Computed values

[HSE06@PBE] cubic SrHfO3: calculated direct band gap = 5.845 eV [expt.: SrHfO3 (Pnma): band gap = 6.1 eV (film, spectroscopic ellipsometry)]
[r2SCAN] rock-salt AgCl, ε_biax = +3% in the (110) plane: calculated direct band gap = 3.526 eV [expt.: unstrained AgCl (Fm-3m): smallest direct gap = 5.15 eV]